Calculated properties

With HSE06@PBE, we obtain for a sheet of HfW2S3Se3 an ionization potential of 5.85 eV.
With rev-vdW-DF2, we obtain for Ge₂BiGaTe₅ [P3m1] (uniaxially strained by +2% along [11̄00]) a volume of 29.5 Å³/atom.
Calculations on Y₆ZnGaC₂ [Fm3̄m] with PET-MAD-S 1.6 (machine-learned potential) yield a formation energy of -0.51 eV/atom.
With PET-OMAD-S (machine-learned potential), we obtain for silver [R3̄m] (uniaxially strained by -3% along [11̄00]) a volume of 16.5 Å³/atom. In the lab, unstrained Ag (Fm-3m) shows a volume of 17.06 Å³/atom (diffraction).
Calculations on CdZrN₂ [R3̄m] with GGA-PBE (remark: doubtful) yield a hole mass (harmonic mean over directions) of 0.626 m_e.
Calculations on HfZr₃O₈ [P4̄m2] (ε_biax = +3% in the (001) plane) with MACE-MPA-0+D3(BJ) (machine-learned potential) yield a volume of 12.0 Å³/atom.
With HSE06@PBE, we obtain for Y2InN3 [P-3m1] (+1% uniaxial strain along [0001]) a computed band gap of 1.67 eV.
Calculations on PtNiSi [F-43m] (+3% biaxial strain in the (110) plane) with GGA-PBEsol yield a volume of 13.9 Å³/atom.
Calculations on LaCu2 [P6/mmm] with GGA-PBEsol yield a lattice constant a of 4.270 Å, a lattice constant c of 3.772 Å, a density of 7.418 g/cm³ and a mean distance to the nearest neighbour of 2.678 Å. In experiments on it, a = 4.346, c = 3.807 Å (AlB2 type, X-ray powder diffraction).
With MACE-MPA-0+D3(BJ) (machine-learned potential), we obtain for Li₂MgTa₂O₇ [I4/mmm] an elastic constant C11 of 344.6 GPa, an elastic constant C12 of 79.63 GPa, an elastic constant C13 of 70.49 GPa, an elastic constant C33 of 123.6 GPa and an elastic constant C44 of -40.29 GPa.
Calculations on LiNaO [P4/nmm] (biaxially strained by -2.4% in the (001) plane, cell otherwise fixed) with GW (G0W0 from LDA) yield a computed band gap of 6.37 eV.
Calculations on PtPd₃CuAl₃ [P4mm] with PET-OMat-S (machine-learned potential) yield a volume of 14.3 Å³/atom.
Calculations on Cr₅CuGe₃ [P6₃/mcm] with GGA-PBE yield a formation energy of 0.10 eV/atom.
Calculations on corundum vanadium sesquioxide [R3̄c] (uniaxially strained by +2.4% along [0001]) with MACE-MPA-0 (machine-learned potential) (remark: doubtful: it relaxed to a cell whose proportions differ from the given one's by over 8%) yield a volume of 10.7 Å³/atom. Experimentally, unstrained V2O3 (R-3c) has a volume of 9.91 Å³/atom (diffraction).
With PBE+D3(BJ), we obtain for NbWS₂Se₂ [P3m1] (ε_biax = -0.8% in the (0001) plane) a volume of 18.9 Å³/atom.
Calculations on PbIrPAs [P3m1] (ε_biax = -2% in the (0001) plane) with GGA-PBEsol yield a volume of 23.3 Å³/atom.